{"compound": "MgZnPI(11-20) surface", "space_group": "P3m1", "system": "4.3 Å thick", "method": "MACE-MPA-0+D3(BJ) (machine-learned potential)", "specific surface energy [J m-2]": 0.43}
{"compound": "δ′-niobium nitride(11-20) surface", "space_group": "P63/mmc", "system": "6.0 Å thick", "method": "vdW-DF-cx", "DOS within ~0.2 eV of EF [states/eV per atom]": 0.691}
{"compound": "wurtzite gallium nitride", "lab value": "formation enthalpy = -130 kJ/mol (a quantity whose measured values have been debated)", "method": "GGA-PBE", "remark": "doubtful: it includes the strain energy of another functional's geometry", "formation enthalpy [eV/atom]": -0.37}
{"compound": "AlIn3Ga2N6", "space_group": "P1", "method": "LAK", "remark": "doubtful: it includes the strain energy of another functional's geometry", "mixing enthalpy with respect to P31m AlIn5N6 and P31m AlGa5N6 [meV per atom]": 18.13}
{"compound": "Hf2TiNiSi4", "space_group": "Pm", "method": "MS2", "DOS within ~0.4 eV of EF [states/eV per atom]": 0.504}
{"compound": "Ti2Co3GeSi3", "space_group": "Amm2", "method": "MACE-MPA-0 (machine-learned potential)", "incompressibility [GPa]": 160}
{"compound": "In2Ga3AlAs5P", "space_group": "P1", "method": "LDA", "mean atomic volume [Å³/atom]": 23.4}
{"compound": "byströmite (magnesium antimonate)", "lab value": "volume = 10.97 Å³/atom (diffraction)", "method": "r²SCAN", "mean atomic volume [Å³/atom]": 11.2}
{"compound": "α-cesium bifluoride", "system": "neutral cesium vacancy, 32-atom supercell, referenced to the pure elements", "method": "PBEsol+D3", "E_f [eV]": 7.32}
{"compound": "LiGaAsI", "space_group": "R3m", "system": "(11-20) surface, 12.4 Å film", "method": "LDA", "electron affinity (EA) [eV]": 4.25}
{"compound": "zinc blende gallium bismuthide(1 1 0) surface", "space_group": "F-43m", "system": "9.0 Å thick", "method": "GGA-PBE", "electron affinity (EA) [eV]": 3.91}
{"compound": "TaNbN2", "space_group": "P-6m2", "method": "PET-OMat-S (machine-learned potential)", "frequency of the lowest Γ-point optical mode (negative values denote imaginary frequencies) [cm-1]": 158.8}
{"compound": "ordered CdS0.6Se0.4(11-20) surface", "space_group": "R3m", "system": "6.4 Å thick", "method": "GGA-PBE", "ionization energy [eV]": 5.80}
{"compound": "VMoN2(11-20) surface", "space_group": "P63/mmc", "system": "4.2 Å thick", "method": "MACE-MPA-0 (machine-learned potential)", "specific surface energy [J m-2]": 1.87}
{"compound": "Mg2ZnO3", "space_group": "I4/mmm", "method": "MACE-MPA-0 (machine-learned potential)", "mean atomic volume [Å³/atom]": 9.8}
{"compound": "manganese selenide (MnSe)", "space_group": "C2/m", "system": "substitutional chlorine impurity at the selenium site, (11-20)-oriented, in-plane biaxial strain of +2%, 1 of 18 sites doped", "method": "BLYP", "remark": "doubtful", "net spin magnetisation per cell [μ_B]": 0.000, "maximum site-projected spin moment [μ_B]": 4.261}
{"compound": "indium arsenide (InAs)", "system": "(110) film, ~11 Å thick", "method": "GGA-PBE", "calculated Eg^dir [eV]": 0.605}
{"compound": "alpha-tin monoxide", "space_group": "P4/nmm", "system": "sheet, 3-layer stack", "lab value": "SnO (P4/nmm): ionisation energy = 4.65 eV (film, p-type, measured in air, photoelectron spectroscopy in air)", "method": "RPBE", "ionization energy [eV]": 4.22}
{"compound": "HfZr2N3(10-10) surface", "space_group": "P-3m1", "system": "5.5 Å thick", "method": "GGA-PBEsol", "DOS within ~0.2 eV of EF [states/eV per atom]": 0.503}
{"compound": "Li2TaNbO6", "space_group": "R3", "system": "neutral niobium vacancy, 40-atom supercell, referenced to the pure elements", "method": "revPBE", "remark": "doubtful: it includes the strain energy of another functional's geometry", "E_f [eV]": 16.66}
{"compound": "WNb", "system": "(100) film, about 10 Å thick, with nickel in place of the outermost niobium", "method": "optB88-vdW", "electron work function [eV]": 4.14}
{"compound": "PdNiGeSi", "space_group": "Pmn21", "system": "(100) surface, 3.4 Å film", "method": "r²SCAN", "calculated band-gap energy [eV]": 0.00}
{"compound": "In3Ga3Al2N8", "space_group": "Cm", "system": "neutral indium vacancy (site 3 of 3), simulation box of 32 atoms", "method": "HSE", "remark": "doubtful", "calculated maximum gap around the Fermi energy [eV]": 1.137}
{"compound": "hcp gold", "system": "neutral gold vacancy, 36-atom supercell, referenced to the pure elements", "lab value": "Au (fcc, Fm-3m): vacancy formation energy = 0.94 eV (monovacancy, quenching)", "method": "EAM (force field)", "E_f [eV]": 1.06}